Calculated properties

orthorhombic Na2Se (Pnma) by HSE06 → calculated energy gap 2.62 eV
monoclinic K2SnGe2O7 (C2/c) by G0W0 from r²SCAN → calculated direct–fundamental quasiparticle gap difference (G₀W₀, electron–hole interaction neglected) 0.00 eV
monoclinic LiNiFeO3 (C2) by r²SCAN+U → crystal density 5.24 g/cm³, energy relative to the most stable decomposition products 7 meV per atom
Zr2RuIn8 (P4/mmm) by r2SCAN → bulk modulus K 89 GPa
trigonal SrSn2Cl6 (P31m) by optB86b-vdW → ΔEf -1.72 eV/atom
Hf2MnIr (R-3m) by r2SCAN → ΔEf -0.56 eV/atom
triclinic Co3(PO4)2(OH)2 (P-1) by r²SCAN+U → E_AFM − EFM at the same geometry -26.6 meV per magnetic atom, change in E_AFM − EFM per 1% volume expansion 0.98 meV per magnetic atom, volume change on going from antiparallel to parallel spin order 0.16 %, local moment size ratio mFM/m_AFM 1.00
rhombohedral Fe2CrO3F3 (R-3), transition: Néel by r²SCAN+U linear response → mean-field Néel temperature T_N from linear-response theory 634 K, paramagnetic Curie temperature θp from linear-response theory -550 K, linear-response magnon bandwidth W 96 meV
GdCl3 (Cmcm) by r2SCAN → crystal density 4.31 g/cm³, energy of cohesion 4.58 eV/atom [measured: density 4.515 g/cm³ (orthorhombic, 298 K, X-ray density)]
NiCrO4 (Cmcm) by r²SCAN+U → net magnetization 0.00 μB per atom
orthorhombic SrZrSe3 (Pnma) by r2SCAN → ΔEf -1.89 eV/atom
orthorhombic Be2PN3 (Cmc2_1) by HSE06 → calculated minimum direct band gap 6.48 eV
orthorhombic Ag2HgSnSe4 (I222) by r²SCAN+rVV10 → bulk modulus K 29 GPa
orthorhombic KSiON (Pca2_1) by r2SCAN → cell volume per atom 13.5 Å³/atom
monoclinic CsKP2S6 (C2) by HSE06 → calculated energy gap 3.75 eV
monoclinic Y2TeSe2 (C2/m) by HSE06 → ΔEf -1.99 eV/atom
trigonal NaBiCd2Se4 (P-3m1) by r2SCAN → crystal density 5.71 g/cm³, energy relative to the most stable decomposition products 40 meV per atom, energy of cohesion 2.72 eV/atom
rhombohedral Ba2Ag4PbS5 (R-3m) by HSE06 → cell volume per atom 24.9 Å³/atom
orthorhombic Na3CrO7 (Cmm2) by PBE → highest magnetic moment on any atom 0.27 μ_B, spontaneous magnetization 0.00 T, energy gain of the FM state over the most stable alternative spin configuration 0.0 meV per magnetic atom
rhombohedral Mg2FeTcO6 (R3) by r²SCAN+U → crystal density 4.81 g/cm³, total density of states (TDOS) at EF 0.354 per eV per atom
triclinic CsPbO(CO3) (P1) by r2SCAN → cell volume per atom 17.0 Å³/atom
rhombohedral MnThBr6 (R3) by r2SCAN (remark: the magnetic order is undecided) → net magnetization 0.00 μB per atom
LuFeF6 (R-3) by r²SCAN+U → net magnetization 0.00 μB per atom
hexagonal ZrMn6Pb2Sn2P2 (P6/mmm) by r2SCAN → cell volume per atom 19.2 Å³/atom
BaCo2O3(CO3) (P-3) by r²SCAN+U → crystal density 4.85 g/cm³, energy relative to the most stable decomposition products 75 meV per atom
tetragonal EuNiSi3 (I4mm) by r2SCAN → bulk modulus K 106 GPa
LaNbReO6 (C2/m) by r2SCAN → crystal density 6.97 g/cm³, energy relative to the most stable decomposition products 86 meV per atom, energy of cohesion 6.63 eV/atom
cubic Re (Pm-3n), no spin by PBE → cell volume per atom 15.2 Å³/atom [measured: Re (P63/mmc): volume 14.71 Å³/atom (diffraction)]
rhombohedral NbV2Co3 (R3m) by LDA → ΔEf -0.23 eV/atom
monoclinic Na2ThGeSe4 (P2/m) by r²SCAN+rVV10 → calculated energy gap 1.60 eV
triclinic MgThI5Br (P1), no spin by r²SCAN+U → crystal density 4.19 g/cm³
rhombohedral NaYS2 (R-3m), compare: mixture by RPBE against the same mixture → RPBE formation energy with respect to the mixture of competing phases -172 meV per atom